Simulation summary

Cs2HgSn3Se8 [#19] was studied in revPBE (remark: it relaxed far from the starting structure), where its calculated smallest valence-to-conduction band separation at the same k-point equals 1.45 eV. As measured, it has a band gap of 1.96 eV (orthorhombic).

YAg [#221] was studied in r2SCAN, where its ΔE_f equals -0.3 eV per atom. In the lab, it shows a formation enthalpy of -53.6 kJ/mol.

CsNO3 [#144] was studied in optB86b-vdW, where its lattice parameter a equals 10.819 angstrom and its c lattice constant equals 7.660 angstrom. In experiments on it, a = 10.902, c = 7.74 Å (diffraction).

Mg2GeSe4 [#62] was studied in BEEF-vdW, where its calculated band gap equals 1.4 eV. Experimentally, Mg2GeSe4 (Pnma) has a band gap of 2.02 eV (orthorhombic, single crystal).

BiSeI [Pnma] was studied in SCAN, where its lattice parameter a equals 8.879 angstrom, its unit-cell parameter b equals 4.235 angstrom and its c lattice constant equals 11.009 angstrom. As measured, it has a = 8.707, b = 4.22, c = 10.584 Å (on the paper's own axes).

Cr7C3 [#62] was studied in SCAN, where its V/N equals 9 Å³ per atom. Experiment gives it a volume of 9.63 Å³/atom (diffraction).

Within PBE0, half-Heusler HoNiSb (remark: 4f levels left out) is found to have a calculated band gap of 1.0 eV. In experiments on it, the band gap is 0.15 eV (thermal activation gap).

Ca2InNbO6 [#14] was studied in LDA (remark: of the electrons alone, at long wavelengths), where its n equals 2.19 and its birefringence magnitude equals 0.0357.

D024 TiPd3 (r2SCAN-optimized structure) was studied in RPA (remark: from hcp Ti), where its ΔE_f equals -0.7 eV per atom. In the lab, TiPd3 (P63/mmc) shows a formation enthalpy of -260 kJ/mol (powder, direct synthesis calorimetry).

Within HSE06, D022 TaAl3 [#139] is found to have a lattice parameter a of 3.835 angstrom and a c lattice constant of 8.526 angstrom. Measurements on TaAl3 (I4/mmm) find a = 3.84 Å (tI8).

WB4 [#194] was studied in BEEF-vdW, where its lattice parameter a equals 2.956 angstrom and its c lattice constant equals 11.010 angstrom.

half-Heusler HfNiSn was studied in B3LYP, where its shear modulus (isotropic average) equals 77.9 GPa, its Young's modulus of a randomly oriented polycrystal equals 194 GPa, its isotropic transverse contraction ratio equals 0.244, its elastic stiffness constant C11 equals 235 GPa, its elastic stiffness constant C12 equals 72.2 GPa and its elastic stiffness constant C13 equals 72.2 GPa. In the lab, it shows a shear modulus of 65.9 GPa (half-Heusler, isotropic polycrystal, printed as c44, RUS), a Young's modulus of 161.1 GPa (half-Heusler, polycrystal, RUS) and a Poisson's ratio of 0.223 (half-Heusler, polycrystal, RUS).

Within optB86b-vdW, SrBi2O6 [#162] is found to have a lattice parameter a of 5.617 angstrom and a c lattice constant of 5.326 angstrom. When it is measured, a = 5.541, c = 5.34 Å (diffraction).

NaH3Se2O6 [#14] (r2SCAN-optimized structure) was studied in G₀W₀@r²SCAN, plus r²SCAN's shift by spin-orbit coupling, where its calculated smallest valence-to-conduction band separation at the same k-point equals 7.49 eV. In experiments on it, the optical gap is 4.9 eV (single crystal, 298 K, approximate value, optical absorption edge).

Pb2NbO2(SeO3)2Cl [#4] was studied in HSE06+D3, where its lattice parameter a equals 8.440 angstrom, its unit-cell parameter b equals 5.384 angstrom, its c lattice constant equals 10.677 angstrom and its β equals 111.57 deg.

CdI2-type VCl2 [#164] was studied in rev-vdW-DF2 (remark: in its own antiferromagnetic order), where its magnetic moment per atom equals 0.0 μB/atom.

rock-salt CrN was studied in vdW-DF2, where its ΔE_f equals -0.5 eV per atom. In the lab, CrN (Fm-3m) shows a formation enthalpy of -123.5 kJ/mol, or -0.64 eV/atom (fcc, 298 K).

Within B3LYP, LiGaSe2 [Pna21] is found to have a lattice parameter a of 6.992 angstrom, a unit-cell parameter b of 8.361 angstrom and a c lattice constant of 6.695 angstrom. In experiments on it, a = 6.832, b = 8.237, c = 6.535 Å (diffraction, on the paper's own axes).

Within HSEsol, Mn4Nb2O9 [#165] is found to have a static dielectric constant of 18. As measured, Mn4Nb2O9 (P-3c1) has a static permittivity of 16 (ordered corundum-type, ceramic, at microwave frequencies).

tetragonal TbPO4 was studied in vdW-DF-cx, where its V/N equals 12 Å³ per atom. When it is measured, the volume is 12.19 Å³/atom (diffraction).

Within r²SCAN+D3, berndtite (SnS2) [#164] is found to have a B_0 of 36 GPa. In the lab, it shows a bulk modulus of 29 GPa (berndtite, single crystal, isothermal, linear P-V fit to 5 GPa, static compression).

fluorite-type BaF2 was studied in PBEsol (remark: without LO-TO splitting), where its highest Γ-point phonon frequency equals 241 cm-1. In the lab, it shows a highest zone-centre phonon of 240.9 cm⁻¹ (fluorite, single crystal, 300 K, Raman spectroscopy).

SrGa2S4 [#70] (r2SCAN-optimized structure) was studied in TASK, where its calculated smallest valence-to-conduction band separation at the same k-point equals 4.12 eV.

VCl3 [#148] was studied in r²SCANh, where its V/N equals 25 Å³ per atom. Experiment gives it a volume of 22.62 Å³/atom (diffraction).

CsYTe3O8 [R-3] was studied in RPBE, where its V/N equals 19 Å³ per atom. When CsYTe3O8 (R-3) is measured, the volume is 17.48 Å³/atom (298 K, diffraction).

Mg3Al2Si3O12 [#230] was studied in r2SCAN, where its shear modulus (isotropic average) equals 93.7 GPa, its Young's modulus of a randomly oriented polycrystal equals 239 GPa, its isotropic transverse contraction ratio equals 0.273, its elastic stiffness constant C11 equals 302 GPa, its elastic stiffness constant C12 equals 112 GPa and its elastic stiffness constant C13 equals 112 GPa. Experimentally, it has a shear modulus of 92 GPa (pyrope, garnet, single crystal, 298 K), a Poisson's ratio of 0.27 (pyrope, 298 K), a C11 of 295 GPa (pyrope, garnet, single crystal, 298 K) and a C12 of 111.1 GPa (pyrope, garnet, single crystal, 298 K).

β-Ti3Au [Pm-3n] was studied in PBE0, where its V/N equals 17 Å³ per atom. In the lab, it shows a volume of 16.54 Å³/atom (diffraction).

Within RPBE, OsGe2 [#12] is found to have a ΔE_f of 0.0 eV per atom.

spinel ZnCr2O4 was studied in PBE+D3 (remark: the highest of several), where its wavenumber of the LO mode at the zone centre equals 657 cm-1.

rock-salt NbC was studied in AM05, where its V/N equals 11 Å³ per atom. In the lab, it shows a volume of 11.16 Å³/atom (diffraction).

Within HSE06, IrGe [Pnma] is found to have a V/N of 15 Å³ per atom. Measurements on it find a volume of 15.37 Å³/atom (diffraction).

Within BEEF-vdW, double perovskite Ba2NiWO6 is found to have a ΔE_f of -2.4 eV per atom.